tetragonal Mg₂PdIn (space group P4/mmm) by vdW-DF3-opt1 -> calculated bandgap energy 0.0 eV
tetragonal ordered Rb₀.₅Na₀.₅LiS (space group P4mm) by PBEsol+SOC -> conduction-band effective mass 0.34 m0
orthorhombic In₄P₂NSb (space group Pmm2) by PET-OMAD-S (machine-learned potential) -> mean atomic volume 24 Å3/atom
rhombohedral In₇As₂Sb₅ (space group R3m) by r2SCAN+D3(BJ)-ATM -> mean atomic volume 33 Å3/atom
rhombohedral ordered Sn₀.₆Si₀.₄ (space group R3̄m) by optB88-vdW -> calculated bandgap energy 0.0 eV
hexagonal Zr₂SnN (space group P6₃/mmc) by PBEsol -> lowest ω_opt(Γ) (< 0 if imaginary) 67.83 cm^-1, phonon-induced electrical resistivity parallel to the basal plane at 300 K 12.51 μΩ cm, c-axis resistivity due to electron-phonon scattering at 300 K 39.00 μΩ cm, electron-phonon coupling strength λ 0.406, average distance an electron travels between collisions at 300 K 8.009 nm
hexagonal HfZrAl (space group P6₃/mmc) by HSE06 -> elastic modulus C33 201.7 GPa, elastic modulus C44 71.72 GPa, Poisson's ratio ν_H in the Hill approximation 0.264, polycrystalline P-wave velocity 4.931 km/s, shear sound speed (polycrystalline) 2.793 km/s, Debye temperature Θ_D from the average sound velocity 339.5 K
tetragonal CaZn₂Cu₄ (space group I4/mmm) by PET-OMAD-S (machine-learned potential) -> bulk modulus 93 GPa
cubic IrPtCuGa (space group F4̄3m) by MS0 -> ΔH_f -0.3 eV atom⁻¹
trigonal In₃P₂As (space group P3̄m1), uniaxial [0001] strain of +1%, laterally clamped by PBEsol -> room-temperature resistivity 32 μΩ cm
W5Al (space group P4/mmm), on the lattice of Cr5Al by HSE06 -> D(E) averaged from about 0.2 eV below to about 0.2 eV above E_F 0.511 states/eV per atom
YB2 (space group I4/mmm) by PET-OMAD-S (machine-learned potential) -> ΔH_f 0.4 eV atom⁻¹
trigonal ordered Ga₀.₅Al₀.₅As₀.₅Sb₀.₅ (space group P3m1), under biaxial strain of -2.4% in the (0001) plane by PBEsol -> calculated bandgap energy 0.3 eV
orthorhombic ordered FrMnBr₂.₅Cl₀.₅ (space group Amm2) by r2SCAN+rVV10 (remark: not the ground state) -> mean atomic volume 32 Å3/atom
CaNiCu2 (space group R3m) by HSE06 -> Debye temperature Θ_D from the average sound velocity 288.9 K
orthorhombic ordered Si₀.₅Ge₀.₅ (space group Imm2), under biaxial strain of -1.6% in the (001) plane by Tersoff (force field) (remark: without LO-TO splitting) -> highest-frequency Γ mode without LO–TO splitting 523 cm^-1; vs lab value: Si0.5Ge0.5 (diamond-type random alloy, Fd-3m): highest zone-centre phonon 490 cm⁻¹ (film, 300 K, Raman scattering)